PET-OMat-S+D3(BJ) (machine-learned potential) gives trigonal ordered MoS0.25Se1.75 (P3m1, trigonal) (+0.5% biaxial strain in the (0001) plane) a V/N of 19.6 Å3/atom.
PBEsol gives rhombohedral indium sesquioxide a computed VBM–CBM gap of 1.09 eV. Measurements on it find a band gap of 3.0 eV (corundum type, approximate).
RPBE predicts that ilmenite-type LN (R-3, rhombohedral) (remark: doubtful: it includes the strain energy of another functional's geometry) has a formation enthalpy of -2.47 eV per atom. Experiment gives LiNbO3 (hexagonal, R3c) a formation enthalpy of -1365.2 kJ/mol, or -2.8299 eV/atom (298 K).
rev-vdW-DF2 gives orthorhombic CoNiGeSi (Pmm2, orthorhombic) (-2% biaxial strain in the (100) plane) (remark: doubtful: it relaxed to a cell whose proportions differ from the given one's by over 8%) a N(E) within ~0.2 eV of EF of 0.596 states/eV per atom, an average vF of 2.925 10⁵ m/s, a strain energy Es of 5.257 meV atom⁻¹ and an average in-plane normal stress (+ tensile, − compressive) of -3.358 GPa.
GFN1-xTB (tight binding) predicts that W4S3Se5 (P3m1) (-2% biaxial strain in the (0001) plane) has a V/N of 17.5 Å3/atom.
PBE gives orthorhombic ordered Hg0.5Zn0.5Te0.25Se0.75 (Fmm2, orthorhombic) a lowest optical-branch frequency at the BZ center (negative for an imaginary mode) of 28.29 cm⁻¹.
PBE predicts that orthorhombic MnFe2Co (Imm2, orthorhombic) has a formation enthalpy of 0.05 eV per atom.
PW91 predicts that tetragonal Pb2AlNbO6 (P4/mmm, tetragonal) has a computed VBM–CBM gap of 0.80 eV.
MACE-MPA-0 (machine-learned potential) predicts that GeTiO4 (P-3m1) (+2.25% uniaxial strain along [11-20], other dimensions held) has a strain energy Es of 3.972 meV atom⁻¹ and an axial stress under uniaxial loading (tensile positive) of 2.419 GPa.
GFN1-xTB (tight binding) gives monoclinic ordered Si0.5Ge0.5 (Cm, monoclinic) a V/N of 23.1 Å3/atom.
LDA predicts that rhombohedral bismuth triselenide (R-3m, rhombohedral) has a lowest optical-branch frequency at the BZ center (negative for an imaginary mode) of 46.09 cm⁻¹.
HSE06@PBE gives tetragonal HgBe4Te5 (I-4, tetragonal) a computed smallest direct gap of 3.027 eV.
PET-OMAD-S (machine-learned potential) gives orthorhombic K2AgBi (Cmcm, orthorhombic) a V/N of 34.5 Å3/atom. When K2AgBi (C2221) is measured, the volume is 35.01 Å³/atom (diffraction).
PBE predicts that monoclinic ordered LaGa0.5Al0.5S3 (C2/m, monoclinic) has a computed smallest direct gap of 0.651 eV.
PBE predicts that orthorhombic Tb3NiGe2 (Pnma, orthorhombic) has a V/N of 22.6 Å3/atom.
PBEsol gives Heusler TiCo2Sn (Fm-3m) an average vF of 2.750 10⁵ m/s and a highest spin magnetic moment among all atomic sites of 0.996 Bohr magnetons. In the lab, TiCo2Sn (Fm-3m) shows an ordered moment of 1.03 μB (for Co, Moment per Co).
r2SCAN predicts that tetragonal Mn3PtO (P-4m2, tetragonal) has a N(E) within ~0.4 eV of EF of 0.384 states/eV per atom and a highest spin magnetic moment among all atomic sites of 4.092 Bohr magnetons.
PET-OMat-S (machine-learned potential) gives Ba4MgZnAs4 (I222) (-2.25% biaxial strain in the (001) plane) a strain energy Es of 7.630 meV atom⁻¹ and an average in-plane normal stress (+ tensile, − compressive) of -1.763 GPa.
PW91 gives hexagonal NbMoN2 (P-6m2, hexagonal) (remark: doubtful: it includes the strain energy of another functional's geometry) a formation enthalpy of -0.95 eV per atom.
PET-OMAD-S (machine-learned potential) gives trigonal YScGaN3 (P3m1, trigonal) (remark: without LO-TO splitting) a highest optical phonon frequency at Γ of 627 cm⁻¹.
PBE gives monoclinic ordered Hf0.5Ti0.5Si (P2_1/m, monoclinic) (+1% biaxial strain in the (100) plane) a lattice parameter along the a axis of 5.121 angstrom, a b of 3.756 angstrom, a unit cell dimension c of 6.828 angstrom, a crystal density of 7.145 g/cc, an average nearest-neighbor distance of 2.552 angstrom and a shortest center-to-vertex distance in the Si coordination polyhedron of 2.440 angstrom.
rigid-ion Morse (force field) predicts that orthorhombic ordered Zr0.5Ti0.5O2 (Cmmm, orthorhombic) (+0.75% uniaxial strain along [001]) has a V/N of 11.6 Å3/atom.
PBE predicts that monoclinic ordered In0.5Al1.5O3 (Cm, monoclinic) has a formation enthalpy of -2.49 eV per atom.
PBE+D3 predicts that trigonal ordered Ga0.5Al0.5P0.875As0.125 (P3m1, trigonal) (-1% uniaxial strain along [0001]) has a hole effective mass (harmonic mean over directions) of 0.292 m_e.